Calculated properties

| Crystal | Symmetry | Case | Theory | Result | observed |
|---|---|---|---|---|---|
| rhombohedral perovskite LaCuO<sub>3</sub> | - | double counting: following, kelvin: 600 | PBEsol+DMFT at 600 K, paramagnetic | DMFT bandgap E<sub>g</sub> in the PM phase 0.0 eV; effective mass enhancement from dynamical mean-field theory 1.3; linear specific-heat coefficient γ (DMFT, per f.u.) 3.6 mJ/(mol K²); max. long-lived local moment m<sub>z</sub> (DMFT, PM phase) 0.1 μB; largest single-axis instantaneous local moment from dynamical mean-field theory 0.94 μB | - |
| TlAlBr4 | Pnna | - | r2SCAN+rVV10 | theoretical density 4.64 g/cc; energy above the lowest-energy combination of other phases -63 meV per atom; cohesive energy of the solid 3.22 eV per atom | - |
| trigonal VReCl<sub>6</sub> | P312 | - | HSE06 | enthalpy of formation -1.22 eV per atom | - |
| orthorhombic zinc tin phosphide | Pmc2<sub>1</sub> | - | HSE06 | volume per atom 22.8 Å³/atom | - |
| hexagonal ThOs<sub>2</sub> | P6<sub>3</sub>/mmc | no spin | PBE | K<sub>0</sub> 210 GPa | - |
| Ca3SiCl2 | Immm | - | a learned potential, on a structure that the potential relaxed and DFT didn't | V<sub>MLIP</sub> (MLIP-relaxed geometry, not DFT-relaxed) 26.49 Å³/atom; MLIP formation energy (MLIP-relaxed structure, no DFT relaxation) -1.548 eV per atom; energy relative to competing phases from a machine-learning potential, on a geometry optimized with the potential but not with DFT 81 meV per atom | - |
| monoclinic Na<sub>3</sub>Ti<sub>4</sub>O<sub>9</sub> | C2/m | - | r²SCAN | volume per atom 10.9 Å³/atom | - |
| tetragonal BaAu<sub>2</sub>O<sub>2</sub> | I4<sub>1</sub>/amd | - | r2SCAN+rVV10 | enthalpy of formation -1.28 eV per atom | - |
| orthorhombic RaSr<sub>2</sub>Cl<sub>6</sub> | Immm | - | r2SCAN0 | theoretical minimum direct energy gap 7.66 eV; theoretical density 3.70 g/cc; energy above the lowest-energy combination of other phases 16 meV per atom | - |
| NaLiV2O6 | C2/c | - | r2SCAN+U | volume per atom 12.5 Å³/atom | volume = 13.27 Å³/atom (diffraction) |
| tetragonal Cs<sub>4</sub>Si<sub>5</sub>P<sub>4</sub>S<sub>6</sub> | I-4 | - | r2SCAN+rVV10 | theoretical density 3.11 g/cc; energy above the lowest-energy combination of other phases 100 meV per atom; cohesive energy of the solid 3.97 eV per atom | - |
| orthorhombic dicalcium germanide | Pnma | - | r²SCAN | volume per atom 27.8 Å³/atom | Ca2Ge (P63mc): volume = 31.39 Å³/atom (diffraction) |